crystal & space group & system & theory & result & measured \\
\hline
Na$_4$ZnPCl$_3$ & P6$_3$/mmc, no. 194 & - & an independent-particle absorption spectrum (r2SCAN+rVV10, shifted to HSE06's gap) & optical birefringence at 589 nm 0.407; index of refraction at 589 nm 2.12; theoretical blueshift of the optical absorption onset from the electronic band gap 0.03 eV & - \\
SrTiN2 & I-42d & - & an independent-particle absorption spectrum (r2SCAN, shifted to HSE06's gap) & optical birefringence at 589 nm 0.125; index of refraction at 589 nm 2.59; theoretical blueshift of the optical absorption onset from the electronic band gap 0.06 eV & - \\
InGa$_3$SeS$_3$ & P3m1, no. 156 & gap: own, wavelength: 589, thickness: 500 & DFT-r2SCAN & optical birefringence at 589 nm 0.069 & - \\
Sn$_2$OF$_2$ & C2/m, no. 12 & - & an independent-particle absorption spectrum (r2SCAN+rVV10, shifted to HSE06's gap) & optical birefringence at 589 nm 0.260; index of refraction at 589 nm 2.24; theoretical blueshift of the optical absorption onset from the electronic band gap 0.15 eV & - \\
orthorhombic BaCu$_2$S$_2$ & - & - & an independent-particle absorption spectrum (r2SCAN+rVV10, shifted to HSE06's gap) & optical birefringence at 589 nm 0.251; index of refraction at 589 nm 3.04; theoretical blueshift of the optical absorption onset from the electronic band gap 0.15 eV & - \\
schiavinatoite (NbBO$_4$) & - & - & an independent-particle absorption spectrum (r2SCAN, shifted to HSE06's gap) & optical birefringence at 589 nm 0.068; index of refraction at 589 nm 2.30; theoretical blueshift of the optical absorption onset from the electronic band gap 0.21 eV & - \\
Na$_4$Te$_3$ & R$\bar{3}$m, no. 166 & - & an independent-particle absorption spectrum (r2SCAN+rVV10, shifted to HSE06's gap) & optical birefringence at 589 nm 2.698; theoretical blueshift of the optical absorption onset from the electronic band gap 0.53 eV & - \\
sulvanite-type copper tantalum sulfide & P$\bar{4}$3m, no. 215 & - & an independent-particle absorption spectrum (r2SCAN, shifted to HSE06's gap) & optical birefringence at 589 nm 0.000; index of refraction at 589 nm 2.62; theoretical blueshift of the optical absorption onset from the electronic band gap 0.53 eV & Cu3TaS4 (P-43m): refractive index 2.19 (film, at 852 nm, optical interference fringes) \\
K6CdO4 & P63mc & - & an independent-particle absorption spectrum (r2SCAN, shifted to HSE06's gap) & optical birefringence at 589 nm 0.009; index of refraction at 589 nm 1.82; theoretical blueshift of the optical absorption onset from the electronic band gap 0.02 eV & - \\
antimony phosphate (SbPO$_4$) & P2$_1$/m, no. 11 & - & an independent-particle absorption spectrum (r2SCAN+rVV10, shifted to HSE06's gap) & optical birefringence at 589 nm 0.119; index of refraction at 589 nm 1.89; theoretical blueshift of the optical absorption onset from the electronic band gap 0.36 eV & - \\
wolframite-type MgWO4 & P2/c & - & an independent-particle absorption spectrum (r2SCAN, shifted to HSE06's gap) & optical birefringence at 589 nm 0.110; index of refraction at 589 nm 2.15; theoretical blueshift of the optical absorption onset from the electronic band gap 0.07 eV & refractive index 2.2027 (at 633 nm, greatest principal value, prism coupler) \\
TaNbCl$_8$ & C2, no. 5 & - & an independent-particle absorption spectrum (r2SCAN+rVV10, shifted to HSE06's gap) & optical birefringence at 589 nm 0.481; index of refraction at 589 nm 2.34; theoretical blueshift of the optical absorption onset from the electronic band gap 0.54 eV & - \\
Sr$_4$Al$_6$O$_{11}$Te & Cm, no. 8 & - & an independent-particle absorption spectrum (r2SCAN, shifted to HSE06's gap) & optical birefringence at 589 nm 0.025; index of refraction at 589 nm 1.84; theoretical blueshift of the optical absorption onset from the electronic band gap 0.36 eV & - \\
KMgP & P4/nmm & - & an independent-particle absorption spectrum (r2SCAN+rVV10, shifted to HSE06's gap) & optical birefringence at 589 nm 0.048; index of refraction at 589 nm 2.63; theoretical blueshift of the optical absorption onset from the electronic band gap 0.09 eV & - \\
LuWSe$_2$Br$_3$ & P$\bar{3}$, no. 147 & - & an independent-particle absorption spectrum (r2SCAN+rVV10, shifted to HSE06's gap) & optical birefringence at 589 nm 0.547; index of refraction at 589 nm 2.79; theoretical blueshift of the optical absorption onset from the electronic band gap 0.20 eV & - \\
Mg$_2$ZnBN$_3$ & P6$_3$/mmc, no. 194 & - & an independent-particle absorption spectrum (r2SCAN+rVV10, shifted to HSE06's gap) & optical birefringence at 589 nm 0.153; index of refraction at 589 nm 2.23; theoretical blueshift of the optical absorption onset from the electronic band gap 0.03 eV & - \\
BaHgO$_2$ & P6$_3$22, no. 182 & - & an independent-particle absorption spectrum (r2SCAN, shifted to HSE06's gap) & optical birefringence at 589 nm 0.200; index of refraction at 589 nm 2.05; theoretical blueshift of the optical absorption onset from the electronic band gap 0.41 eV & - \\
LaZnSbO & P4/nmm & - & an independent-particle absorption spectrum (r2SCAN+rVV10, shifted to HSE06's gap) & optical birefringence at 589 nm 0.469; index of refraction at 589 nm 3.82; theoretical blueshift of the optical absorption onset from the electronic band gap 1.47 eV & - \\
K$_2$Sn$_2$Ge$_2$O$_7$ & P$\bar{3}$m1, no. 164 & - & an independent-particle absorption spectrum (r2SCAN, shifted to HSE06's gap) & optical birefringence at 589 nm 0.144; index of refraction at 589 nm 1.97; theoretical blueshift of the optical absorption onset from the electronic band gap 0.75 eV & - \\
K$_3$BAs$_2$ & C2/c, no. 15 & - & an independent-particle absorption spectrum (r2SCAN+rVV10, shifted to HSE06's gap) & optical birefringence at 589 nm 1.165; index of refraction at 589 nm 2.53; theoretical blueshift of the optical absorption onset from the electronic band gap 0.52 eV & - \\
lead molybdate (PbMoO$_4$) & I4$_1$/amd, no. 141 & gap: own, wavelength: 589, thickness: 500 & DFT-r2SCAN & optical birefringence at 589 nm 0.233; reciprocal dispersive power 14.7 & PbMoO4 (wulfenite, I41/a): size of the birefringence 0.121 (at 589 nm, uniaxial negative) \\
Cs3TaSe4 & Pnma & - & an independent-particle absorption spectrum (r2SCAN+rVV10, shifted to HSE06's gap) & optical birefringence at 589 nm 0.018; index of refraction at 589 nm 2.21; theoretical blueshift of the optical absorption onset from the electronic band gap 0.11 eV & - \\
Tc3O8F5 & P-1 & - & an independent-particle absorption spectrum (r2SCAN+rVV10, shifted to HSE06's gap) & optical birefringence at 589 nm 0.356; index of refraction at 589 nm 2.35; theoretical blueshift of the optical absorption onset from the electronic band gap 0.12 eV & - \\
In$_2$Sn$_{17}$ & C2, no. 5 & - & an independent-particle absorption spectrum (r2SCAN+rVV10, shifted to HSE06's gap) & optical birefringence at 589 nm 0.267; index of refraction at 589 nm 4.45; theoretical blueshift of the optical absorption onset from the electronic band gap 0.37 eV & - \\